First-principles data

vdW-DF-cx predicts that a (100)-oriented Ag4NaCl5 surface [I4/mmm] (film 7.7 angstroms in thickness) has a calculated lowest direct band-gap energy E_dir of 1.547 eV.
PBEsol predicts that a thin (010)-oriented layer of CaZrO3 (calcium zirconate) (slab thickness of about 10 Å, indexed in the ordered cell, Ca atoms nearest the surface replaced with Mg) has a calculated lowest direct band-gap energy E_dir of 2.887 eV.
r2SCAN gives a (010)-oriented ordered Mg0.5Zn0.5O surface [Pmc2_1] (film 5.6 angstroms in thickness) a calculated lowest direct band-gap energy E_dir of 2.491 eV. Measurements on Mg0.5Zn0.5O (alloy, P63mc) find a band gap of 4.5 eV (film).
r2SCAN+D3(BJ) gives a 2D sheet of ordered Zr0.5Ti0.5S2 [P2/m] (number of layers: 1) a calculated lowest direct band-gap energy E_dir of 0.779 eV.
r2SCAN-L gives BiScO4 [P2/c] a calculated lowest direct band-gap energy E_dir of 1.492 eV.
HSE06+D3(BJ) predicts that a 2D sheet of ordered W0.6Mo0.4S1.4Se0.6 [Cm] (2 ML) has a calculated lowest direct band-gap energy E_dir of 1.611 eV and a directional harmonic mean hole mass ⟨1/mh*⟩⁻¹ of 1.029 m_0.
rVV10 gives a 2D sheet of Bi2BaO4 [C2/m] (2 ML) a calculated lowest direct band-gap energy E_dir of 2.396 eV.
r2SCAN+D4 gives a (010)-oriented ZnBeS2 surface [Cm] (film 3.6 angstroms in thickness) a calculated lowest direct band-gap energy E_dir of 4.206 eV.
HSE06 predicts that a (11-20)-oriented RbSbTe2 surface [R3m] (film 8.9 angstroms in thickness) has a calculated lowest direct band-gap energy E_dir of 1.885 eV.
PBEsol+D3 gives BaCu2Se2 [P-3m1] (remark: doubtful: the gap is so narrow that the bands may be crossed or inverted) a calculated lowest direct band-gap energy E_dir of 0.139 eV. Experimentally, BaCu2Se2 (Pnma) has a band gap of 1.63 eV (diffuse reflectance).
HSE06 predicts that the (001) surface of PbTe2 [Pa-3] (15.3 Å film) has a calculated lowest direct band-gap energy E_dir of 1.134 eV.
HSE06 gives Zr2La2O5Te2 [I4/mmm] a calculated lowest direct band-gap energy E_dir of 1.821 eV.
BEEF-vdW predicts that the (010) surface of Rb2CaZn2Se4 [C2/m] (6.2 Å film) has a calculated lowest direct band-gap energy E_dir of 0.366 eV.
HSE06 gives a thin (100)-oriented layer of HgCd2Te3 (~14 Å thick ({11-20} of the parent hexagonal lattice), outermost Te replaced by S) a calculated lowest direct band-gap energy E_dir of 1.606 eV.
GW (G0W0@r2SCAN) gives MgBaAsF [P4/nmm] a calculated lowest direct band-gap energy E_dir of 2.575 eV.
HSE06 gives the (100) surface of Cd2HgS2Se [Cmc21] (12.6 Å film) a calculated lowest direct band-gap energy E_dir of 1.937 eV.